Calculated properties

When unstrained NaO4I (I41/a) is measured, the volume is 14.18 Å³/atom (diffraction). Within DFT (PBE), scheelite-type NaO4I (space group I41/a) (-1.5% biaxial strain in the (001) plane) is found to have a volume of 14.8 Å³/atom.

In experiments on TiO2 (P42/mnm) at ambient pressure, the volume is 10.41 Å³/atom (diffraction). Within CHGNet 0.3.0 (machine-learned potential), fluorite TiO2 (space group Fm-3m, cubic) (pressure: 7.5 GPa) is found to have a volume of 9.2 Å³/atom.

Within DFT (PBE), Ti7NiSi8 (space group Cm, monoclinic) (under biaxial strain of -0.8% in the (100) plane) is found to have a volume of 14.6 Å³/atom.

ordered Sn0.5Ge0.25Si0.25 (space group P-4m2, tetragonal) (under biaxial strain of -0.5% in the (001) plane) was studied in PBE+D3, where its volume equals 28.6 Å³/atom.